DFT results

MnSnI4 (space group C2/m) by r²SCAN+U+rVV10 → volume per atom 38 Å^3/atom
2H-BaMnO3 (space group P63/mmc) by DFT-HSE06 → max. atomic moment 2.54 μB, saturation magnetic polarisation J_s 0.00 T, energy change from FM to the most stable non-FM ordering -122 meV per magnetic atom; vs lab value: ordered moment 1.31 μB (for Mn, 1.7 K, neutron powder diffraction)